DFT results

AgCuS (copper silver sulfide) (Cmcm, orthorhombic) / HSEsol / calculated band gap 1.14 eV [experimental value: AgCuS (room-temperature orthorhombic (beta), Cmc21): band gap 1.25 eV (powder, 300 K, diffuse reflectance)]
K3AlTe3 (P21/c) / HSE06 / calculated band gap 2.98 eV